Simulation summary

Crystal	Space group	Case	Functional	Remark	Result	expt.
PbCoMn2	F-43m	-	SOGGA	-	cell volume per atom 14.1 Å³ per atom	-
rhombohedral NbKO3	-	-3% biaxial strain in the (11-20) plane	DD-RSH-CAM	-	theoretical band gap 4.50 eV	-
AlInSi2O6	P312	-	MACE-MPA-0+D3(BJ) (machine-learned potential)	doubtful: the cell is unstable against strain in DFT	elastic tensor component C44 1.13 GPa; ν (Hill average) 0.307	-
In2NaAgSe4	I-42m	-	SCAN	doubtful: it includes the strain energy of another functional's geometry	ΔEf -0.69 eV/atom	-
P4S9	P21/c	+2% uniaxial strain along [100]	r2SCAN+D3(BJ)	-	lattice constant a 8.701 angstrom; b 12.46 angstrom; c lattice constant 13.14 angstrom; density ρ 2.099 g/cm3; mean distance to the closest neighbouring atom 2.015 angstrom; shortest S–neighbor distance in the first coordination shell 1.911 angstrom	P4S9 (P21/c): b = 12.637, c = 13.166 Å (X-ray diffraction, on the paper's own axes); unstrained P4S9 (phase not stated): density 2.08 g/cm³
IrY3	Cmcm	-	N12	-	theoretical band gap 0.00 eV	IrY3 (Pnma): band gap 0 eV (metallic, no gap)
AlIrVLi	F-43m	on the lattice of LiTaIrAl	PBEsol+DMFT	-	theoretical band gap 0.00 eV	-
MnCd3S3Se	Amm2	-	MACE-MPA-0+D3(BJ) (machine-learned potential)	without LO-TO splitting	highest-frequency Γ mode without LO–TO splitting 296 cm^-1	-
AlB6As7	R3	-	GFN1-xTB (tight binding)	-	theoretical band gap 1.07 eV	-
Al5GaP4N2	Cm	-	DFT-PBEsol	-	ΔEf -0.60 eV/atom	-
Zn2Pb2SeTe3	Pmm2	-	PET-MAD-S 1.6 (machine-learned potential)	-	cell volume per atom 28.1 Å³ per atom	-
BiSbO4	I41/amd	-	MS0	-	direction-averaged hole mass mh (harmonic mean) 0.682 m_e	-